Simulation summary

[PET-OMat-S (machine-learned potential)] rhombohedral GaFe₃O₆ [R3]: compression modulus = 187 GPa
[PET-OMAD-S+D3(BJ) (machine-learned potential)] trigonal ordered GaTe₀.₂₅Se₀.₂₅S₀.₅ [P3m1], +2% uniaxial strain along [1-100]: frequency of the lowest Γ-point optical mode (negative values denote imaginary frequencies) = 28.40 1/cm
[PBEsol] monoclinic RuCo₂NiSi₈ [Cm]: formation energy from the elements = -0.49 eV/atom
[HSE06+D3(BJ)] trigonal GeHfO₄ [P-3m1], P3m1 order with 38% unlike pairs (remark: doubtful: it includes the strain energy of another functional's geometry): energy difference ΔE with respect to the P-6m2 ordered configuration = 68.10 meV atom⁻¹
[PBE] ilmenite-type magnesium metastannate [R-3]: elastic stiffness c33 = 218.8 GPa, elastic stiffness c44 = 64.20 GPa, ν_H = 0.278, longitudinal wave speed c_L in a polycrystal = 6.629 km/s, shear sound speed (polycrystalline) = 3.677 km/s, Debye temperature derived from elastic moduli = 537.0 K
[PBEsol] epsilon-triiron nitride, -2% biaxial strain in the (11-20) plane: computed band gap = 0.00 eV
[PBEsol] rhombohedral ScBiFe₂O₆ [R3], spins alternating (0001) planes (remark: doubtful: it includes the strain energy of another functional's geometry): relative energy vs. the run started from ferromagnetic order = -423.8 meV per Fe atom
[mBJ] orthorhombic calcium manganite [Pnma], spins alternating (110) planes: highest spin magnetic moment among all atomic sites = 2.475 μ_B; vs experimental value: CaMnO3 (Pnma): ordered moment 2.6 μB (for Mn)
[PBEsol] tetragonal ordered Cd₀.₅Zn₀.₅Te [P-4m2]: V/N = 30.7 Å^3/atom
[PBE] hexagonal TiCoSi [P-62m], -4.5% biaxial strain in the (0001) plane: computed band gap = 0.00 eV
[PBEsol] orthorhombic HfSi₃C₂Ge₂ [Amm2]: V/N = 16.1 Å^3/atom
[PBEsol] orthorhombic ordered Zr₀.₂₅Ti₀.₇₅Si [Pmc2₁], Pmc21 order with 30% unlike pairs: V/N = 15.3 Å^3/atom
[r2SCAN] AgHgAsS3 [Cc]: V/N = 22.7 Å^3/atom; vs experimental value: volume 21.86 Å³/atom (diffraction)
[vdW-DF-cx] orthorhombic Mg₅Zn₂S₇ [Immm] (remark: doubtful): hole effective mass (harmonic mean over directions) = 0.643 m0
[PBE] rhombohedral Al₈BGe₅ [R-3m]: electronic DOS in a window of about ±0.4 eV centered on the Fermi energy = 0.274 states/eV per atom
[PBEsol] Hf₂TiS₅Se, 2D sheet: IP = 5.95 eV
[PBEsol] corundum-type Ti2O3 [R-3c], +1% uniaxial strain along [0001]: E_strain = 0.730 meV atom⁻¹, σ_uniaxial (tensile > 0) = 2.216 GPa
[vdW-DF-C09] cubic ordered Al₀.₂₅In₀.₇₅As [P-43m] (remark: without LO-TO splitting): highest Γ-point phonon frequency = 329 1/cm
[r2SCAN+D3(BJ)] orthorhombic AuHO [Aem2], -2.4% biaxial strain in the (100) plane, other dimensions held: computed band gap = 0.40 eV
[LAK] trigonal ordered W₀.₅Mo₀.₅S₁.₅Se₀.₅ [P3m1], +1.2% biaxial strain in the (0001) plane: m_e* = 0.41 m0
[PBE] rhombohedral ordered Ge₀.₇₅Si₀.₂₅ [R-3m] (remark: doubtful: the gap is so narrow that the bands may be inverted): hole effective mass (harmonic mean over directions) = 0.051 m0
[PBEsol] TiCrO4 [Pmn21], +1.5% shear strain between [010] and [001]: electronic DOS in a window of about ±0.4 eV centered on the Fermi energy = 0.195 states/eV per atom, degree of spin polarisation around E_F = 99.77 %, highest spin magnetic moment among all atomic sites = 1.634 μ_B, E_strain = 0.282 meV atom⁻¹, stress in shear = 0.579 GPa
[PBE] tetragonal Ru₃PtVSi₅ [P4mm]: formation energy from the elements = -0.45 eV/atom
[PBE] ZrNbN2 [Fd-3m] (remark: doubtful: it includes the strain energy of another functional's geometry): energy difference ΔE with respect to the P4/mmm ordered configuration = -23.34 meV atom⁻¹